Calculated properties

With hybrid DFT (HSE06), we obtain for Rh7Co in No. 225 (remark: not the ground state) a V/N of 13.5 Å3/atom.

With GFN1-xTB (tight binding), we obtain for SiSn in No. 186 a V/N of 27.5 Å3/atom.

With DFT-PBEsol, we obtain for MnAl2Ge in No. 63 (+3% isotropic strain within the (010) plane) a V/N of 14.4 Å3/atom.

Calculations on Li2BeSiTe4 in P1 (+4.5% biaxial strain in the (001) plane) with DFT (r2SCAN) yield a V/N of 31.3 Å3/atom.

Calculations on 18R-SnSe2 with PET-OMat-S+D3(BJ) (machine-learned potential) yield a V/N of 25.7 Å3/atom. Experimentally, SnSe2 (P-3m1) has a volume of 25.73 Å³/atom (diffraction).

With DFT-PBEsol, we obtain for Fe2BiO in No. 141 a V/N of 16.0 Å3/atom.

With SevenNet-l3i5 (machine-learned potential), we obtain for PdGa6 in No. 123 (remark: doubtful: it relaxed to a cell whose proportions differ from the given one's by over 8%) a V/N of 18.5 Å3/atom.

With DFT-PBEsol, we obtain for ZnN6 in C2 (+2.4% biaxial strain in the (010) plane) a V/N of 14.4 Å3/atom.

Calculations on Ni5CdP in No. 123 with HSE12s+SOC yield a V/N of 12.0 Å3/atom.

With DFT (r2SCAN), we obtain for CdSnAs2 in No. 40 (-1.5% isotropic strain within the (001) plane) a V/N of 28.2 Å3/atom.

With DFT (LDA), we obtain for W2RuCo5 in No. 38 a V/N of 11.4 Å3/atom.

With DFT (r2SCAN), we obtain for W3Mo3Pt2 in No. 115 a V/N of 15.5 Å3/atom.

With rev-vdW-DF2, we obtain for PtSi2O4 in P21/c (-2% uniaxial strain along [100]) a V/N of 10.6 Å3/atom.

Calculations on zincblende SiGe (+1% uniaxial deformation along [001]) with DFT (LDA) yield a V/N of 21.0 Å3/atom.

Calculations on Ge in No. 96 with GFN1-xTB (tight binding) yield a V/N of 22.4 Å3/atom. Experiment gives it a volume of 20.45 Å³/atom (diffraction).

Calculations on YNi2 in Fd-3m with DFT-PBEsol yield a V/N of 14.7 Å3/atom. Experimentally, YNi2 (Fd-3m) has a volume of 15.43 Å³/atom (diffraction).

Calculations on C7H4BrNSe in No. 4 with r²SCAN+D3(BJ)-ATM yield a V/N of 13.0 Å3/atom.

Calculations on WS3 in Pm-3m with GFN1-xTB (tight binding) yield a V/N of 25.4 Å3/atom.

Calculations on NiCu6Al7 in No. 10 with hybrid DFT (HSE06) yield a V/N of 13.0 Å3/atom.

With MACE-MPA-0 (machine-learned potential), we obtain for VSi4C5 in R3m a V/N of 10.8 Å3/atom.

With DFT-PBEsol, we obtain for Cd3Be2Se5 in Imm2 a V/N of 23.1 Å3/atom.

Calculations on TiW2Mo4Al in No. 160 (ordered R3m structure with 50% unlike-atom pairs) with PET-OMat-S (machine-learned potential) yield a V/N of 15.7 Å3/atom.

Calculations on Cd2WVN4 in No. 187 with PET-OMat-S (machine-learned potential) yield a V/N of 11.2 Å3/atom.

Calculations on ZrSn4S4Se6 in No. 156 with DFT (LDA) yield a V/N of 23.2 Å3/atom.

Calculations on Zr3TiSe8 in Immm with PET-OMat-S (machine-learned potential) yield a V/N of 26.0 Å3/atom.

Calculations on WMoRuCo5 in C2 (-2.4% uniaxial strain along [010]) with DFT-PBEsol yield a V/N of 11.5 Å3/atom.

Calculations on YRh2AlGe in P4/nmm with DFT-PBEsol yield a V/N of 17.2 Å3/atom.

With SevenNet-0 (machine-learned potential), we obtain for chalcopyrite ZnGeAs2 a V/N of 23.5 Å3/atom. Measurements on it find a volume of 22.40 Å³/atom (diffraction).

With rVV10, we obtain for C12H4N2S2 in No. 2 a V/N of 12.1 Å3/atom. In the lab, C12H4N2S2 (P-1) shows a volume of 12.47 Å³/atom (150 K, diffraction).

Calculations on La2AsBi in No. 166 with DFT-PBEsol yield a V/N of 31.7 Å3/atom.

Calculations on LiNbRhIn in No. 216 with DFT (r2SCAN) yield a V/N of 15.7 Å3/atom.

With r²SCAN+D4, we obtain for C10H4Br2N4S4 in No. 14 (at 2 GPa) a V/N of 13.4 Å3/atom. As measured, C10H4Br2N4S4 (P21/c) at ambient pressure has a volume of 15.41 Å³/atom (296 K, diffraction).